Computed values

DFT (LDA) run on CsNiCl3 (space group P63/mmc) finished: calculated E_gap = 0.84 eV [lab value: optical gap = 3.51 eV (powder, diffuse reflectance)]
DFT (r2SCAN) run on Nb, (111) surface, 8.5 Å slab finished: calculated E_gap = 0.00 eV [lab value: bulk Nb (Im-3m): band gap = 0 eV (a metal, no gap)]
hybrid DFT (HSE06) run on CdHgSe₂ (space group P3m1), (112̄0) surface, 8.7 Å slab finished: calculated E_gap = 1.93 eV
DFT (PBE) run on CaBr₂, (001) thin film, about 11 Å thick, with strontium in place of the outermost calcium finished: calculated E_gap = 4.08 eV
rev-vdW-DF2 run on BaSnF₄ (space group P4/nmm) finished: calculated E_gap = 3.55 eV
hybrid DFT (HSE06) run on MgCdTe₂ (space group R3m), (112̄0) surface, 6.9 Å slab finished: calculated E_gap = 2.65 eV
DFT (PBE) run on TiTaN2 (space group P-3m1), (10-10) surface, 12.7 Å film finished: calculated E_gap = 0.00 eV
hybrid DFT (HSE06) run on Pb2TeS (space group R-3m) finished: calculated E_gap = 1.05 eV
GW (G0W0@PBEsol) run on Ga₄As₃P (space group P4̄3m) finished: calculated E_gap = 1.56 eV [lab value: Ga4As3P (alloy, F-43m): band gap = 1.72 eV (film, photoluminescence)]
DFT (PBEsol) run on NaLiTa₂O₆ (space group R3) finished: calculated E_gap = 4.53 eV
DFT (PBE) run on Ta4Nb4C5P3 (space group Cm) finished: calculated E_gap = 0.00 eV
DFT (LDA) run on CsKSnCl₆ (space group F4̄3m) finished: calculated E_gap = 2.34 eV
PBE0+D3(BJ) run on InGaP2 (space group Amm2) finished: calculated E_gap = 2.49 eV [lab value: In0.5Ga0.5P (alloy): band gap = 1.99 eV (13 K, direct)]
HSE06@PBE run on CdPb2Br6, sheet finished: calculated E_gap = 3.86 eV
DFT (r2SCAN) run on YSc₂N₃ (space group C2/m), (010) surface, 4.9 Å slab (remark: doubtful: so small a gap may close between the k-points) finished: calculated E_gap = 0.06 eV
hybrid DFT (HSE06) run on Na₅ClBr₄ (space group I4/mmm) finished: calculated E_gap = 5.39 eV
DFT (PBEsol) run on Ba2SrZr2SnO9 (space group Cmmm) finished: calculated E_gap = 3.64 eV
HSE06@PBE run on Cs₂Y₂Cd₂TeSe₅ (space group Amm2) finished: calculated E_gap = 2.70 eV
HSE06@PBE run on hexagonal La2O3 (space group P-3m1), (0001) surface, 6.0 Å film finished: calculated E_gap = 5.41 eV [lab value: bulk La2O3 (P-3m1): band gap = 6.0 eV (indirect, approximate)]
DFT (PBE) run on RuCoAl₂ (space group P2₁), (001) surface, 4.7 Å slab finished: calculated E_gap = 0.00 eV
r2SCAN+D3(BJ) run on AlGa₃C₂O₂ (space group Pm) finished: calculated E_gap = 0.00 eV
DFT (LDA) run on In₂GaP₃ (space group Imm2), (010) surface, 18.2 Å slab finished: calculated E_gap = 0.95 eV
PBE0 run on In₅GaAl₄P₄As₆ (space group Pm) finished: calculated E_gap = 2.14 eV
hybrid DFT (HSE06) run on ScInN₂ (space group Cm) finished: calculated E_gap = 2.04 eV